Computed values

PBEsol+DMFT gives Sr3RuO6 (#12) (-1.5% strain along [100], no Poisson relaxation) a largest lasting magnetic moment of any d shell in the paramagnetic regime of 1.489 μ_B, a largest instantaneous d-shell moment m_inst of 2.126 μ_B and a quasiparticle mass enhancement of 2.428.
PBEsol predicts that Na3Ba3Sb2Bi (P-62m) (+1.2% shear strain between [11-20] and [0001]) has a CBM effective mass of 0.17 m₀.
mBEEF predicts that Cr3S4 (#148) (at 4 GPa) has a volume of 15.4 A^3/atom. Experiment gives Cr3S4 (C2/m) at ambient pressure a volume of 15.71 Å³/atom (diffraction).
PBEsol gives KUF6 (#148) (remark: without LO-TO splitting) an ω_max(Γ) of 593 1/cm.
r²SCAN gives Ag4Co (#72) ([100] axis strained uniaxially by -0.75%) a near-Fermi-level density of states (DOS, window half-width ≈ 0.2 eV) of 0.420 states/eV per atom, a spin polarization P close to the Fermi level of -36.00 %, a largest local magnetic moment (spin contribution) of 1.996 μ_B, a strain energy of 0.091 meV atom⁻¹ and a uniaxial stress (+ tensile, − compressive) of -0.331 GPa.
r²SCAN predicts that TiPt2Al (#123) (-3% biaxial strain in (001), no Poisson relaxation) has a softest optical mode frequency at q = 0 (negative if unstable) of 90.01 1/cm.
rev-vdW-DF2 predicts that ordered WVS0.5Te3.5 (#156) has a volume of 24.2 A^3/atom.
LDA predicts that Sr2PtGe (R3m) (remark: without LO-TO splitting) has an ω_max(Γ) of 213 1/cm.
HISS gives orthorhombic Mo2C a near-Fermi-level density of states (DOS, window half-width ≈ 0.4 eV) of 0.397 states/eV per atom.
revTPSS gives PbGeSi3 (C2/m) (remark: doubtful: it includes the strain energy of another functional's geometry) a heat of formation of 0.24 eV per atom.
r²SCAN predicts that Ag2Cr2SnS6 (#5) has a net magnetic moment μ of 0.55 μB/atom.
PBEsol gives V2P (#62) a unit-cell parameter a of 6.140 Å, a unit-cell edge length b of 3.239 Å, a lattice parameter c of 7.501 Å, a D_calc of 5.915 g/cc and an average nearest-neighbor distance ⟨dNN⟩ of 2.350 Å.